{"formula": "P2TeS8", "sg": "C2/m", "xc": "r2SCAN+D3(BJ)", "volume per atom [Å³/atom]": 26.2}
{"formula": "HfZrTi2O8", "sg": "Cm", "xc": "DFT-PBEsol", "volume per atom [Å³/atom]": 12.7}
{"formula": "CaAg6Sn2", "sg": "P4/mmm", "xc": "hybrid DFT (HSE06)", "volume per atom [Å³/atom]": 21.8}
{"formula": "FeSe", "sg": "P63/mmc", "xc": "DFT-PBEsol", "volume per atom [Å³/atom]": 15.0, "experiment": "volume = 17.02 Å³/atom (diffraction)"}
{"formula": "BaYMn4P4", "sg": "P4/mmm", "case": "at 3 gigapascals", "xc": "MACE-MPA-0 (machine-learned potential)", "volume per atom [Å³/atom]": 16.2}
{"formula": "NbZrSe2Te2", "sg": "Cm", "xc": "r2SCAN+D3(BJ)", "volume per atom [Å³/atom]": 26.0}
{"formula": "Co3Ni4", "sg": "I4/mmm", "case": "+2.4% uniaxial deformation along [001]", "xc": "MEAM (force field)", "volume per atom [Å³/atom]": 11.1}
{"formula": "C12Br8N4S2", "sg": "C2/m", "xc": "r2SCAN+rVV10", "volume per atom [Å³/atom]": 18.1}
{"formula": "LaRuC2", "sg": "Cmcm", "xc": "DFT-PBEsol", "volume per atom [Å³/atom]": 13.9}
{"formula": "tetragonal perovskite SZO", "case": "at 12 gigapascals", "xc": "DFT (r2SCAN)", "volume per atom [Å³/atom]": 13.1, "experiment": "SrZrO3 (Pnma) at ambient pressure: volume = 13.79 Å³/atom (diffraction)"}
{"formula": "K2Au2ZrTe4", "sg": "C2", "xc": "DFT-PBEsol", "volume per atom [Å³/atom]": 31.6}
{"formula": "Ge3Sc2Se3Te3", "sg": "R3m", "xc": "rev-vdW-DF2", "volume per atom [Å³/atom]": 26.1}